Q: What does r2SCAN+rVV10 give for Cs4Zn7Te5O24 in P312?
A: The V/N is 17 Å³ per atom.

Q: What does DFT-PBE give for NbSe2Cl2 in #2?
A: The V/N is 28 Å³ per atom.
Experimentally, NbSe2Cl2 (P-1) has a volume of 23.68 Å³/atom (diffraction).

Task: estimate the r2SCAN+rVV10 result for CaLiSb in #62.
Answer: V/N 24 Å³ per atom

Q: What does DFT-r2SCAN give for RuTa4C3 in #156?
A: The V/N is 12 Å³ per atom.

Task: estimate the r2SCAN+rVV10 result for MgCs2F4 in #139.
Answer: V/N 18 Å³ per atom

Task: estimate the DFT-r2SCAN result for Au2PtLiO4 in #12.
Answer: V/N 12 Å³ per atom

Task: estimate the DFT-r2SCAN result for Ga2ZnCu2S5 in #20.
Answer: V/N 19 Å³ per atom

Task: estimate the r2SCAN+U result for Fe2SrO6 in #162.
Answer: V/N 12 Å³ per atom

Q: What does DFT-r2SCAN give for Th2NH3 in #164?
A: The V/N is 12 Å³ per atom.

Task: estimate the r2SCAN+rVV10 result for BOF in Pmc21.
Answer: V/N 10 Å³ per atom

Q: What does r2SCAN+U give for TiAlAc2O6 in #65?
A: The V/N is 12 Å³ per atom.

Task: estimate the DFT-r2SCAN result for CoLiNa4S4 in #23.
Answer: V/N 20 Å³ per atom

Q: What does DFT-r2SCAN give for OsFeMg2O6 in #146?
A: The V/N is 10 Å³ per atom.

Q: What does DFT-r2SCAN give for FeCo2B in Pnma?
A: The V/N is 10 Å³ per atom.

Task: estimate the DFT-r2SCAN result for ZrCuRb3S4 in #4.
Answer: V/N 31 Å³ per atom

Task: estimate the DFT-PBE result for MoMnRbF6 in #216.
Answer: V/N 17 Å³ per atom

Task: estimate the r2SCAN+U result for OsMn3O6 in #146.
Answer: V/N 11 Å³ per atom

Task: estimate the r2SCAN+U result for Mn4NCl5 in I-4.
Answer: V/N 26 Å³ per atom

Task: estimate the DFT-r2SCAN result for Th3Si2 in #127.
Answer: V/N 26 Å³ per atom
When it is measured, the volume is 25.50 Å³/atom (diffraction).

Q: What does r2SCAN+rVV10 give for CsHgP in P63/mmc?
A: The V/N is 32 Å³ per atom.

Task: estimate the DFT-r2SCAN result for PtZr2 in #140.
Answer: V/N 20 Å³ per atom

Q: What does PBE+U give for NiBa2O3 in #63?
A: The V/N is 18 Å³ per atom.

Task: estimate the DFT-r2SCAN result for Cu3IrH6 in #163.
Answer: V/N 10 Å³ per atom

Q: What does DFT-PBE give for AlZnAu4Mn2 in #123?
A: The V/N is 16 Å³ per atom.

Task: estimate the DFT-r2SCAN result for Cu3NaS3 in #156 (ISPIN = 1).
Answer: V/N 18 Å³ per atom

Task: estimate the r2SCAN+rVV10 result for InAuSe2 in #72.
Answer: V/N 26 Å³ per atom

Task: estimate the DFT-r2SCAN result for Nb4RuN3H2 in #187.
Answer: V/N 10 Å³ per atom

Q: What does rev-vdW-DF2 give for Pt2SeBr2 in #119?
A: The V/N is 25 Å³ per atom.

Task: estimate the DFT-r2SCAN result for Sn5Ti6 in #194.
Answer: V/N 19 Å³ per atom
Measurements on it find a volume of 19.16 Å³/atom (diffraction).

Task: estimate the r2SCAN+rVV10 result for Cu3MnCaGe3 in #129.
Answer: V/N 16 Å³ per atom

Task: estimate the DFT-r2SCAN result for Ba2SeCl3 in #139.
Answer: V/N 33 Å³ per atom

Task: estimate the HSEsol result for AuRbTe in #63.
Answer: V/N 38 Å³ per atom
As measured, AuRbTe (P63/mmc) has a volume of 32.81 Å³/atom (diffraction).